Calculated properties

Calculations on ordered Sn₀.₅Ge₀.₅O₂ [Cmmm, orthorhombic] with r2SCAN meta-GGA yield a computed band gap Eg of 1.6 eV.
With HSE06@PBE, we obtain for a sheet of WMoTe2Se2 a computed band gap Eg of 1.8 eV.
Calculations on the Mo₃Ag₂(100) surface [C2/m, monoclinic] (13.6 Å film) with r2SCAN meta-GGA yield a computed band gap Eg of 0.0 eV.
With vdW-DF-cx, we obtain for a sheet of Sb2Te3 [R-3m] (1 layer) a computed band gap Eg of 0.8 eV. Experimentally, bulk Sb2Te3 (rhombohedral, R-3m) has a band gap of 0.3 eV.
Calculations on the HfSnO₄(100) surface [Cmmm, orthorhombic] (6.7 Å film) with HSE06@PBE yield a computed band gap Eg of 3.4 eV.
With DFT (PBE), we obtain for the Cd₃Hg₂S₄Se(112̄0) surface [R3m, rhombohedral] (4.2 Å film) a computed band gap Eg of 1.6 eV.
Calculations on Mg₂SnSiN₄ [I4̄, tetragonal] with HSE06 hybrid DFT yield a computed band gap Eg of 3.4 eV.
With HSE06@PBE, we obtain for a sheet of ordered WS₁.₅Se₀.₅ [Cm, monoclinic] (3 layers) a computed band gap Eg of 1.2 eV.
Calculations on the alpha-cristobalite SiO₂(001) surface (10.3 Å film) with HSE06@PBE yield a computed band gap Eg of 5.7 eV. When bulk SiO2 (amorphous, fused silica) is measured, the band gap is 8.9 eV.
With HSE06@PBE, we obtain for the BaHCl(100) surface [P4/nmm, tetragonal] (6.5 Å film) a computed band gap Eg of 4.1 eV.
Calculations on the GeC(112̄0) surface [R3̄m, rhombohedral] (6.5 Å film) with DFT-LDA yield a computed band gap Eg of 0.0 eV.
With optB88-vdW, we obtain for the rock salt NbC(001) surface [Fm3̄m, cubic] (6.7 Å film) a computed band gap Eg of 0.0 eV. Experimentally, bulk NbC (Fm-3m) has a band gap of 0 eV (a metal, no gap).
With revPBE, we obtain for hexagonal NbSi₂ a computed band gap Eg of 0.0 eV. In experiments on it, the band gap is 0 eV (a metal, no gap).
With GW (G0W0 from PBE), we obtain for zinc blende BP [F4̄3m, cubic] a computed band gap Eg of 1.9 eV. As measured, it has a band gap of 2.0 eV (300 K).
With HSE06@PBE, we obtain for the (100) surface of K3AuGe4 [Pmmn] (16.4 Å film) a computed band gap Eg of 0.6 eV.
Calculations on a sheet of molysite (FeCl₃) (3 layers) with rev-vdW-DF2 (remark: not the ground state) yield a computed band gap Eg of 0.3 eV.
Calculations on the GeSiN₂O(001) surface [P2₁, monoclinic] (4.8 Å film) with DFT (PBEsol) yield a computed band gap Eg of 2.5 eV.
Calculations on the CuZnAl₄(100) surface [I422, tetragonal] (9.3 Å film) with DFT (PBEsol) yield a computed band gap Eg of 0.0 eV.
Calculations on Mg₃ZnSe₃S [Cm, monoclinic] with HSE06@PBE yield a computed band gap Eg of 3.2 eV.
Calculations on Bi₂Sb₂Se₃TeS₂ [Pm, monoclinic] with HSE06@PBE yield a computed band gap Eg of 0.2 eV.
Calculations on the alpha-Pt₂Si(101) surface (9.8 Å film) with DFT-LDA yield a computed band gap Eg of 0.0 eV.
With HSE06@PBE, we obtain for the thortveitite-type Mg₂P₂O₇(110) surface (15.0 Å film) a computed band gap Eg of 6.8 eV.
Calculations on NaLiBa2Pd2H6 [P-3m1] with HSE06@PBE yield a computed band gap Eg of 2.3 eV.
With DFT (PBE), we obtain for Ga2Al2P3As [Amm2] a computed band gap Eg of 1.4 eV.